{"compound": "Pt2CuZn", "space_group": "Cmmm", "method": "DFT-r2SCAN", "calculated electronic band gap Eg with SOC included [eV]": 0.00}
{"compound": "ReNiBa₂O₆", "space_group": "Fm3̄m", "expt.": "saturation moment per atom = 0.1 μB", "method": "r2SCAN+U", "μ_0M_s [T]": 0.27, "Fermi-level spin polarization [%]": 100}
{"compound": "Tc₄LaGe₂", "space_group": "Cmmm", "method": "DFT-r2SCAN", "absorption cross section per particle volume (C_abs/V) for a small sphere immersed in water, 400 to 700 nm [μm²/μm³]": 6.5, "absorption cross section per particle volume (C_abs/V) for a small sphere immersed in water, 700 to 1350 nm [μm²/μm³]": 3.9}
{"compound": "Ba₃TeO₆", "space_group": "R3̄", "method": "DFT-r2SCAN", "conduction-band effective mass parallel to the ab plane [m_0]": 0.53, "electron effective mass along [001] [m_0]": 0.59}
{"compound": "SnDyRbCl₆", "space_group": "P312", "method": "r2SCAN+rVV10", "remark": "4f levels left out", "ΔE_hull [meV/atom]": 56, "crystal density [g/cm³]": 3.22, "formation energy per atom including spin-orbit coupling [eV/atom]": -2.106}
{"compound": "PuCs₃Br₆", "space_group": "P2₁/c", "method": "r2SCAN+U", "Pu–Br nearest-neighbor distance [Å]": 2.87, "Cs–Br nearest-neighbor distance [Å]": 3.53}
{"compound": "PdNi₂Te₆", "space_group": "P3̄1m", "method": "r2SCAN+rVV10", "bare Drude plasma energy [eV]": 4.32, "first (lowest) plasmon energy [eV]": 18.14, "−ε′/ε″ (633 nm)": 0.66, "solar absorptance αs (opaque) [%]": 30, "fraction of daylight transmitted by a 10-nm-thick film [%]": 24, "hyperbolic bandwidth [eV]": 0.00}
{"compound": "RuLa₃", "space_group": "Pnma", "method": "DFT-r2SCAN", "average atomic basin volume of lanthanum from Bader analysis [Å³]": 31.0, "average atomic basin volume of ruthenium from Bader analysis [Å³]": 31.5}
{"compound": "AlZrPd₂", "space_group": "P6₃/mmc", "method": "DFT-r2SCAN", "absorption cross section per particle volume (C_abs/V) for a small sphere immersed in water, 400 to 700 nm [μm²/μm³]": 12, "absorption cross section per particle volume (C_abs/V) for a small sphere immersed in water, 700 to 1350 nm [μm²/μm³]": 9.5}
{"compound": "Rh₂Sr₅Sb", "space_group": "I4/mcm", "method": "DFT-r2SCAN", "E_form [eV/atom]": -0.55}
{"compound": "Ca₆N₃Br₂Cl", "space_group": "P3̄m1", "method": "DFT-r2SCAN", "Ca–N nearest-neighbor distance [Å]": 2.45, "Ca–Cl nearest-neighbor distance [Å]": 2.96, "Ca–Br nearest-neighbor distance [Å]": 3.08}
{"compound": "CoLi₆Br₈", "space_group": "Fm3̄m", "method": "r2SCAN+U", "Weiss temperature [K]": -12}
{"compound": "AlAu₆Ge", "space_group": "I4/mmm", "method": "DFT-r2SCAN", "D(EF) with spin-orbit interaction [per eV per atom]": 0.29}
{"compound": "Cs2AgZn2F7", "space_group": "I4/mmm", "method": "DFT-r2SCAN", "conduction-band effective mass parallel to the ab plane [m_0]": 0.56, "electron effective mass along [001] [m_0]": 0.83}
{"compound": "Sn₄CuBa", "space_group": "Cmcm", "method": "DFT-r2SCAN", "reflectance at 450 nm [%]": 67, "reflectance at 550 nm [%]": 69, "reflectance at 633 nm [%]": 71, "reflectance at 650 nm [%]": 71}
{"compound": "HfMgSc₃", "space_group": "P2₁/m", "method": "DFT-r2SCAN", "n(Sc 3d) per atom summed over filled states": 1.9, "centre of gravity of the occupied Sc 3d states with respect to the Fermi energy [eV]": -0.93, "n(Hf 5d) per atom summed over filled states": 3.3, "centre of gravity of the occupied Hf 5d states with respect to the Fermi energy [eV]": -1.11}
{"compound": "CdHg₃Te₄", "space_group": "Pmn2₁", "method": "r2SCAN+rVV10", "shear modulus G [GPa]": 12.7, "elastic modulus [GPa]": 34.6, "Poisson's ratio (μ)": 0.36, "crystal density [g/cm³]": 7.32, "hydrostatic bulk modulus [GPa]": 42.4, "universal anisotropic index": 0.38}
{"compound": "Al₃Ta₅C", "space_group": "P6₃/mcm", "method": "DFT-r2SCAN", "E_form [eV/atom]": -0.41}
{"compound": "CrMnTl₂S₄", "space_group": "Fddd", "method": "r2SCAN+rVV10", "volume per atom [Å3/atom]": 24.8}
{"compound": "CoTc2O8", "space_group": "P-3m1", "method": "DFT-HSE06", "calculated smallest valence-to-conduction band separation at the same k-point [eV]": 3.25}
{"compound": "B₈O", "space_group": "C2/m", "method": "DFT-r2SCAN", "electron band mass [m_0]": 0.64}
{"compound": "Li5TiP3", "space_group": "C2/c", "method": "DFT-r2SCAN", "n(Ti 3d) per atom summed over filled states": 2.8, "centroid of the occupied Ti 3d PDOS (E_VBM = 0) [eV]": -1.68, "n(P 3p) per atom summed over filled states": 4.5, "centroid of the occupied P 3p PDOS (E_VBM = 0) [eV]": -1.61}
{"compound": "Cs₂Se₄S", "space_group": "P1̄", "method": "r2SCAN with spin–orbit coupling", "SOC-induced valence-band spin splitting [meV]": 0.00, "spin-splitting parameter α of the valence band [eV Å]": 0.00, "spin splitting ΔCB [meV]": 0.00, "coefficient α of the linear-in-k spin splitting in the conduction band [eV Å]": 0.00}
{"compound": "TcPaPO", "space_group": "P4/nmm", "method": "DFT-r2SCAN", "calculated electronic band gap Eg with SOC included [eV]": 0.00}
{"compound": "C₃₄H₂₈N₆O₂", "space_group": "P1̄", "method": "r2SCAN+rVV10", "mean net atomic charge of C from Bader analysis [e]": 0.24, "mean net atomic charge of H from Bader analysis [e]": 0.06, "mean net atomic charge of O from Bader analysis [e]": -1.16, "mean net atomic charge of N from Bader analysis [e]": -1.29}
{"compound": "GaIr₂Ca₂", "space_group": "Immm", "method": "DFT-r2SCAN", "second-order elastic constant C44 [GPa]": 24.9, "second-order elastic constant C55 [GPa]": 42.5, "second-order elastic constant C66 [GPa]": 58.9}
{"compound": "MgFe5", "space_group": "F-43m", "method": "DFT-r2SCAN", "volume per atom [Å3/atom]": 13.2}
{"compound": "La3Zn2In", "space_group": "P4/mmm", "method": "DFT-r2SCAN", "volume per atom [Å3/atom]": 27.9}
{"compound": "Ir4Zn5", "space_group": "I4/mmm", "method": "DFT-r2SCAN", "D(EF) with spin-orbit interaction [per eV per atom]": 0.55, "binding energy per atom relative to free atoms (SOC included) [eV/atom]": 3.81}
{"compound": "Zn₆CaSr₅", "space_group": "Cmmm", "method": "DFT-r2SCAN", "shear modulus G [GPa]": 18.9, "elastic modulus [GPa]": 46.7, "Poisson's ratio (μ)": 0.24, "crystal density [g/cm³]": 4.24, "hydrostatic bulk modulus [GPa]": 29.6, "universal anisotropic index": 0.16}
{"compound": "ZnNi₄Sb", "space_group": "C2/m", "method": "DFT-r2SCAN", "second-order elastic constant C46 [GPa]": -16.3}
{"compound": "ZnAgCa", "space_group": "C2/m", "method": "DFT-r2SCAN", "second-order elastic constant C11 [GPa]": 74.1, "second-order elastic constant C12 [GPa]": 48.5, "second-order elastic constant C13 [GPa]": 35.3, "second-order elastic constant C22 [GPa]": 82.1, "second-order elastic constant C23 [GPa]": 43.1, "second-order elastic constant C33 [GPa]": 72.6}